Simulation summary

| formula | space group | system | functional | remark | result | measured |
|---|---|---|---|---|---|---|
| triclinic Ga<sub>5</sub>Al<sub>2</sub>N<sub>5</sub>P<sub>2</sub> | P1 | neutral vacant Al site (4-fold site), 28-atom simulation cell | AM05 | doubtful | M<sub>tot</sub> per cell 0.006 μ_B; largest single-site spin moment (m<sub>max</sub>) 0.002 μ_B | - |
| GaTe | R-3m | sheet, 3 layers | HSE06+D3 | - | calculated E<sub>gap</sub> 1.33 eV | GaTe (C2/m): band gap = 1.67 eV (nanostructure, 4 layers, room-temperature photoluminescence peak) |
| ZrNbN2 | P63mc | Hf substituting for Zr, 12.5% Hf | DFT-r2SCAN | doubtful: the cells may differ in a second way, such as a distortion that only some of them made, so their differences needn't come from the stated change | near-Fermi-level density of states (DOS, window half-width ≈ 0.4 eV) 0.352 states/eV per atom | - |
| IrGa2 | P-62m | (10-10) surface, 12.3 Å film | DFT-r2SCAN | - | workfunction 4.78 eV | - |
| trigonal Zr<sub>2</sub>Ge | P31m | - | r²SCAN+rVV10 | - | near-Fermi-level density of states (DOS, window half-width ≈ 0.4 eV) 0.668 states/eV per atom | - |
| KNaPdS2 | Cmc21 | (010) surface, 16.5 Å film | HISS | - | calculated smallest direct gap 2.254 eV | - |
| HfTaNbN3 | P3m1 | neutral Ta vacancy (site 2 of 2), 48-atom cell | rev-vdW-DF2 | - | near-Fermi-level density of states (DOS, window half-width ≈ 0.4 eV) 0.284 states/eV per atom | - |
| Tl2ReCl2Br4 | C2/m | - | DFT-PBEsol | not the ground state | electron effective mass 0.96 mₑ | - |
| Be2ZnCdSTe3 | C2 | - | DFT-r2SCAN | - | electron effective mass 0.27 mₑ | - |
| Zr2TiGa2 | P4/mbm | (100) surface, 10.5 Å film | PBEsol+DMFT | - | maximum dynamically screened moment of a d shell in the paramagnetic state 0.768 μ_B; maximum short-time (τ = 0) d-shell moment 1.764 μ_B; mass enhancement factor 1.332 | - |
| orthorhombic Ga<sub>3</sub>AlSbAs<sub>3</sub> | Amm2 | - | DFT-PBEsol | - | mean atomic volume 24.5 Å^3/atom | - |
| monoclinic Fe<sub>2</sub>PtCo<sub>4</sub>Ni<sub>2</sub> | C2/m | - | DFT-PBEsol | - | net magnetic moment μ 1.49 μB/atom | - |
| rhombohedral Y<sub>8</sub>P<sub>3</sub>Te<sub>4</sub>Se | R-3m | - | DFT-r2SCAN | - | unit-cell parameter a 8.278 angstrom; c-axis length 21.15 angstrom | - |
| tetragonal Al<sub>2</sub>SiS | I-42d | - | DFT (LDA) | - | directionally averaged hole effective mass (harmonic mean) 0.587 mₑ | - |
| trigonal Hf<sub>2</sub>ZrTi<sub>3</sub>N<sub>6</sub> | P3m1 | Ta replacing Hf (site 2 of 2), substituted fraction x = 1/8 | optB88-vdW | doubtful: it includes the strain energy of another functional's geometry | energy of substitution 1.08 eV | - |
| TiO<sub>2</sub>-II | Pbcn | Ag replacing Ti, x_Ag = 25% | TASK | - | calculated width of the largest electronic gap close to E<sub>F</sub> 1.876 eV; calculated energy gap between occupied and unoccupied states 0.000 eV | TiO2 (Pbcn): band gap = 3.18 eV (powder, nanostructure, valence-loss EELS and UV-VIS diffuse reflectance) |
| orthorhombic V<sub>3</sub>C | Pnma | - | SevenNet-0 (machine-learned potential) | - | frequency of the lowest Γ-point optical mode (negative values denote imaginary frequencies) 88.35 cm^-1 | - |
| PdIn | - | thin (001)-oriented layer, roughly 10 angstroms thick | GAM | - | calculated E<sub>gap</sub> 0.00 eV | - |
| orthorhombic Ga<sub>3</sub>As<sub>2</sub>Sb | Cmc2<sub>1</sub> | (1 1 0)-oriented surface, 8.1 Å thick | HISS+SOC | - | calculated smallest direct gap 2.197 eV | - |
| tetragonal CoPtNi<sub>2</sub>Al<sub>2</sub> | P4mm | (1 1 0)-oriented surface, 8.0 Å thick | DFT-PBEsol | - | near-Fermi-level density of states (DOS, window half-width ≈ 0.2 eV) 0.784 states/eV per atom; DOS spin polarization near E<sub>F</sub> -29.46 %; largest single-site spin moment (m<sub>max</sub>) 1.293 μ_B | - |
| Mg3Pd4Al2 | P-3m1 | Ag substituting for Pd (8-fold site), 1 in 16 | DFT-PBEsol | - | energy of substitution 1.29 eV | - |
| monoclinic In<sub>5</sub>Ga<sub>2</sub>Te<sub>5</sub>Se<sub>2</sub> | Cm | - | DFT-r2SCAN | - | unit-cell parameter a 7.393 angstrom; b 4.274 angstrom; c-axis length 24.47 angstrom | - |
| rhombohedral Rh<sub>2</sub>Ni<sub>3</sub> | R-3m | (0001)-oriented surface, 10.3 Å thick | DFT-HSE06 | - | net magnetic moment μ 0.77 μB/atom | - |
| orthorhombic Mg<sub>2</sub>ZnSSe<sub>2</sub> | Cmc2<sub>1</sub> | - | PET-OMat-S (machine-learned potential) | - | ΔE<sub>f</sub> -1.11 eV per atom | - |